First-principles data

compound	space group	system	experiment	functional	result
TiSi4C5	R3m	-	-	GGA-PBEsol	lattice parameter a 3.113 Å; unit-cell edge length c 38.72 Å; volumetric mass density 3.376 g/cm³; mean NN distance 1.901 Å
indium gallium phosphide (In5GaP6)	Pm	-1.5% uniaxial strain along [010]	-	LDA	lattice parameter a 7.096 Å; unit cell dimension b 4.010 Å; unit-cell edge length c 10.01 Å; volumetric mass density 4.837 g/cm³; mean NN distance 2.456 Å; shortest P–neighbor distance in the first coordination shell 2.350 Å
SnGe2SiO8	P3m1	-	-	GGA-PBEsol	lattice parameter a 5.678 Å; unit-cell edge length c 9.299 Å; volumetric mass density 2.686 g/cm³; mean NN distance 1.691 Å
intermetallic Fe7Ni	C2/m	+2% biaxial strain in the (001) plane	-	LDA	lattice parameter a 9.294 Å; unit cell dimension b 7.954 Å; unit-cell edge length c 2.354 Å; volumetric mass density 8.731 g/cm³; mean NN distance 2.354 Å; shortest Ni–neighbor distance in the first coordination shell 2.354 Å
rubidium platinum sulfide (Rb2PtS2)	Immm	-3% biaxial strain in the (001) plane	Rb2PtS2 (Immm): a = 3.64, b = 7.33, c = 9.87 Å (diffraction, on the paper's own axes)	GGA-PBE	lattice parameter a 3.578 Å; unit cell dimension b 7.154 Å; unit-cell edge length c 10.19 Å; volumetric mass density 5.476 g/cm³; mean NN distance 2.763 Å; shortest S–neighbor distance in the first coordination shell 2.367 Å
R-phase FeBiO3	-	at 7.5 GPa	FeBiO3 (R3c) at ambient pressure: density = 8.4 g/cm³; FeBiO3 (rhombohedral R3c perovskite) at ambient pressure: a = 5.58, c = 13.9 Å (298 K, hexagonal axes)	GGA-PBE	lattice parameter a 5.543 Å; unit-cell edge length c 13.48 Å; volumetric mass density 8.692 g/cm³; mean NN distance 2.017 Å; shortest O–neighbor distance in the first coordination shell 1.938 Å; d_max from O to its first coordination shell 2.413 Å
Mo2SeS3	-	isolated sheet	-	GGA-PBEsol	lattice parameter a 3.171 Å; unit cell dimension b 5.488 Å; mean NN distance 2.409 Å; geometric thickness (center to center of the outermost atoms) 3.272 Å; shortest Mo–neighbor distance in the first coordination shell 2.384 Å; d_max from Mo to its first coordination shell 2.517 Å
antiperovskite GaMn3C	-	spins ferromagnetic	GaMn3C (Pm-3m): a = 3.894 Å (295 K)	GGA-PBEsol	lattice parameter a 3.762 Å; volumetric mass density 7.688 g/cm³; mean NN distance 2.037 Å
HfV2O6	C222	-	-	GGA-PBE	lattice parameter a 5.651 Å; unit cell dimension b 10.29 Å; unit-cell edge length c 6.410 Å; volumetric mass density 3.354 g/cm³; mean NN distance 1.800 Å; shortest O–neighbor distance in the first coordination shell 1.777 Å
lead zinc fluoride (Pb2ZnF6)	I4/mmm	at 7.5 GPa	-	rVV10	lattice parameter a 3.961 Å; unit-cell edge length c 14.99 Å; volumetric mass density 8.382 g/cm³; mean NN distance 2.197 Å; shortest Zn–neighbor distance in the first coordination shell 1.981 Å; d_max from Zn to its first coordination shell 1.982 Å
Sn5S2Se3	R-3m	-2% uniaxial strain along [100]	-	GGA-PBE	lattice parameter a 4.169 Å; unit-cell edge length c 52.05 Å; volumetric mass density 5.619 g/cm³; mean NN distance 2.951 Å; shortest Se–neighbor distance in the first coordination shell 3.005 Å; d_max from Se to its first coordination shell 3.017 Å
intermetallic TmNi3Al2	P6/mmm	-	-	GGA-PBE	lattice parameter a 8.855 Å; unit-cell edge length c 3.910 Å
SnSrRb2IBr5	Pmmm	at 0.5 GPa	-	GGA-PBEsol	lattice parameter a 5.754 Å; unit cell dimension b 6.055 Å; unit-cell edge length c 11.56 Å; volumetric mass density 3.727 g/cm³; mean NN distance 3.110 Å; shortest Rb–neighbor distance in the first coordination shell 3.951 Å
Ta2NbCN2	Pm	-	-	GGA-PBEsol	lattice parameter a 5.172 Å; unit cell dimension b 2.908 Å; unit-cell edge length c 5.253 Å; volumetric mass density 11.94 g/cm³; mean NN distance 2.083 Å; conventional unit-cell parameter β 119.4 degrees
intermetallic Mg2AgCd	Fm-3m	at 8 GPa	-	GGA-PBEsol	lattice parameter a 6.491 Å; volumetric mass density 6.532 g/cm³; mean NN distance 2.811 Å; shortest Cd–neighbor distance in the first coordination shell 2.811 Å; d_max from Cd to its first coordination shell 2.811 Å; relative volume change -9.622 %
WC-type NbN	P-6m2	+2% uniaxial strain along [0001]	unstrained NbN (P-6m2): a = 2.94, c = 2.79 Å (diffraction); unstrained NbN (fcc, Fm-3m): density = 8.4 g/cm³ (298 K)	GGA-PBEsol	lattice parameter a 2.919 Å; unit-cell edge length c 2.908 Å; volumetric mass density 8.272 g/cm³; mean NN distance 2.226 Å; shortest N–neighbor distance in the first coordination shell 2.226 Å; d_max from N to its first coordination shell 2.226 Å
K2Ge2Br3I3	Pmmm	at 1.5 GPa	-	GGA-PBE	lattice parameter a 5.373 Å; unit cell dimension b 5.679 Å; unit-cell edge length c 11.71 Å; volumetric mass density 3.921 g/cm³; mean NN distance 2.997 Å; average distance from the K site to its 12 nearest neighbors 3.989 Å
Al2PSb	R3m	at 2 GPa	-	GGA-PBEsol	lattice parameter a 4.066 Å; unit-cell edge length c 20.06 Å; volumetric mass density 3.586 g/cm³; mean NN distance 2.428 Å; shortest Sb–neighbor distance in the first coordination shell 2.570 Å; d_max from Sb to its first coordination shell 2.631 Å
TaSi3C2Ge2	P3m1	at 4 GPa	-	GGA-PBE	lattice parameter a 3.074 Å; unit-cell edge length c 13.82 Å; volumetric mass density 6.381 g/cm³; mean NN distance 2.114 Å
intermetallic FePt2Ni9	P4/mmm	+2% uniaxial strain along [001]	-	GGA-PBE	lattice parameter a 3.596 Å; unit-cell edge length c 11.05 Å; volumetric mass density 11.32 g/cm³; mean NN distance 2.525 Å; shortest Ni–neighbor distance in the first coordination shell 2.506 Å; d_max from Ni to its first coordination shell 2.635 Å
antiferrodistortive TiSrO3	-	-2% biaxial strain in the (001) plane	unstrained TiSrO3 (I4/mcm): a = 5.511, c = 7.796 Å (diffraction); unstrained TiSrO3 (cubic, Pm-3m): density = 5.116 g/cm³ (single crystal, 293 K)	GGA-PBE	lattice parameter a 5.453 Å; unit-cell edge length c 8.025 Å; volumetric mass density 5.108 g/cm³; mean NN distance 2.091 Å; shortest Sr–neighbor distance in the first coordination shell 2.613 Å; d_max from Sr to its first coordination shell 2.964 Å
chromium platinum sulfide (CrPtS4)	P2/m	+0.75% uniaxial strain along [001]	-	rev-vdW-DF2	lattice parameter a 4.991 Å; unit cell dimension b 3.489 Å; unit-cell edge length c 6.038 Å; volumetric mass density 5.927 g/cm³; mean NN distance 2.372 Å; shortest S–neighbor distance in the first coordination shell 2.365 Å
InTe	-	sheet	-	GGA-PBE	lattice parameter a 4.375 Å; mean NN distance 2.851 Å; geometric thickness (center to center of the outermost atoms) 5.600 Å; shortest In–neighbor distance in the first coordination shell 2.820 Å; d_max from In to its first coordination shell 2.883 Å
PbSiCSe	R3m	at 2 GPa	-	r²SCAN	lattice parameter a 3.621 Å; unit-cell edge length c 23.97 Å; volumetric mass density 5.972 g/cm³; mean NN distance 2.056 Å
GeSi2	P-3m1	-	-	GGA-PBEsol	lattice parameter a 3.901 Å; unit-cell edge length c 9.561 Å; volumetric mass density 3.396 g/cm³; mean NN distance 2.380 Å
hafnium zirconium niobium nitride (HfZr4NbN6)	Cm	-1.5% biaxial strain in the (001) plane	-	r²SCAN	lattice parameter a 16.41 Å; unit cell dimension b 3.166 Å; unit-cell edge length c 5.639 Å; volumetric mass density 8.658 g/cm³; mean NN distance 2.227 Å; shortest Nb–neighbor distance in the first coordination shell 2.222 Å
hafnium zirconium selenide (HfZr3Se8)	C2/m	-	-	r²SCAN	lattice parameter a 16.27 Å; unit cell dimension b 3.857 Å; unit-cell edge length c 12.15 Å; volumetric mass density 5.755 g/cm³; mean NN distance 2.677 Å; conventional unit-cell parameter β 124.9 degrees
tantalum niobium nitride (TaNb2N3)	Cm	+1.5% biaxial strain in the (001) plane	-	GGA-PBE	lattice parameter a 7.835 Å; unit cell dimension b 3.002 Å; unit-cell edge length c 5.836 Å; volumetric mass density 10.13 g/cm³; mean NN distance 2.220 Å; shortest N–neighbor distance in the first coordination shell 2.206 Å
vanadium molybdenum nitride (VMoN2)	P3m1	-1% biaxial strain in the (0001) plane	-	GGA-PBEsol	lattice parameter a 2.754 Å; unit-cell edge length c 10.96 Å; volumetric mass density 8.067 g/cm³; mean NN distance 2.080 Å; shortest V–neighbor distance in the first coordination shell 2.046 Å; d_max from V to its first coordination shell 2.074 Å
lead tin selenide (Pb4SnSe5)	I4/mmm	-	-	GGA-PBEsol	lattice parameter a 4.295 Å; unit-cell edge length c 30.37 Å; volumetric mass density 7.957 g/cm³; mean NN distance 3.016 Å
GeSe	-	isolated sheet	-	GGA-PBEsol	lattice parameter a 3.944 Å; unit cell dimension b 4.044 Å; mean NN distance 2.504 Å; geometric thickness (center to center of the outermost atoms) 2.651 Å; shortest Se–neighbor distance in the first coordination shell 2.504 Å; d_max from Se to its first coordination shell 2.994 Å
ytterbium rhenium manganese antimonide (YbReMnSb2)	P3m1	-	-	GGA-PBE	lattice parameter a 3.974 Å; unit-cell edge length c 8.436 Å; volumetric mass density 9.468 g/cm³; mean NN distance 2.736 Å; shortest Sb–neighbor distance in the first coordination shell 2.651 Å; d_max from Sb to its first coordination shell 2.740 Å